Simulation summary

crystal & space group & case & functional & remark & result & experiment \\
\hline
Ti4O7Te & Pmm2 & - & HSEsol & - & calculated E$_{gap}$ 0.39 eV & - \\
PbZnTe2 & P-4m2 & on the lattice of CdZnTe2 & DFT-PBEsol & - & average nearest-neighbor distance ⟨d$_{NN}$⟩ 2.625 angstrom; mean Pb-site bond distance (CN = 4) 2.933 angstrom & - \\
MnCo2Ni & Pmm2 & - & DFT-PBEsol & - & electronic density of states near the Fermi level (within about 0.2 eV) 1.530 states/eV per atom; mean magnitude of the group velocity on the Fermi surface 1.794 10⁵ m/s; spin polarisation in the vicinity of the Fermi level 16.92 %; maximum local spin moment 2.254 Bohr magnetons & - \\
MgScS2I & I-4m2 & +0.75% biaxial strain in the (001) plane & PBE0 & - & calculated E$_{gap}$ 3.81 eV & - \\
AlBN$_{2}$ & P3m1, No. 156 & - & DFT-PBE & - & C$_{33}$ 621.3 GPa; C$_{44}$ 121.1 GPa & - \\
MoReS2Se2 & P3m1 & - & PBE+D3(BJ) & - & electronic density of states near the Fermi level (within about 0.2 eV) 0.483 states/eV per atom & - \\
TiTaCSi & R3m & - & PET-OMat-S (machine-learned potential) & - & bulk elastic modulus 173 GPa & - \\
epsilon-Ti2N & P42/mnm & -1.6% biaxial strain in the (001) plane & DFT-PBE & - & atomic volume 12.1 Å3/atom & unstrained Ti2N (P42/mnm): volume 12.37 Å³/atom (diffraction) \\
AlB3As4 & Imm2 & at 1.5 GPa & GFN1-xTB (tight binding) & doubtful: the average over energy may be far from the value at the Fermi level itself, and can even change the other way & electronic density of states near the Fermi level (within about 0.4 eV) 0.149 states/eV per atom & - \\
NiB (nickel monoboride) & Pnma, No. 62 & - & SCAN & doubtful: it includes the strain energy of another functional's geometry & E$_{f}$ -0.24 eV atom⁻¹ & NiB (orthorhombic, Cmcm): formation enthalpy -46.4 kJ/mol, or -0.24 eV/atom (298 K) \\
Al$_{2}$GaInSb$_{4}$ & P1, No. 1 & Cm configuration, 46% heteroatomic pairs & DFT-r2SCAN & - & atomic volume 30.7 Å3/atom & - \\
Al$_{2}$GaN$_{3}$ & P3m1, No. 156 & (0001) biaxial strain, ε = -3% & PET-MAD-S 1.6+D3(BJ) (machine-learned potential) & - & energy difference ΔE with respect to the unstrained lattice 28.69 meV per atom; half-trace of the in-plane stress tensor (compression negative) -15.21 GPa & - \\
TiHfPb$_{2}$O$_{6}$ & Pmm2, No. 25 & - & DFT-r2SCAN & - & calculated E$_{gap}$ 2.73 eV & - \\
SnBi$_{2}$PbO$_{6}$ & R32, No. 155 & at p = 2.5 GPa & DFT-PBEsol & - & lattice parameter a 6.071 angstrom; c-axis lattice parameter 15.11 angstrom; density 8.677 g cm⁻³; average nearest-neighbor distance ⟨d$_{NN}$⟩ 2.128 angstrom; minimum first-shell coordination distance d$_{min}$ of Bi 2.228 angstrom; distance from bismuth to the furthest atom in its first coordination sphere 2.447 angstrom & - \\
orthorhombic zinc silicon nitride & - & - & optB88-vdW & - & hole conductivity effective mass (directional harmonic mean) 1.206 mₑ & - \\
Pb$_{2}$NaCsBr$_{6}$ & P4/mmm, No. 123 & - & PBE+D3 & - & calculated E$_{gap}$ 1.41 eV & - \\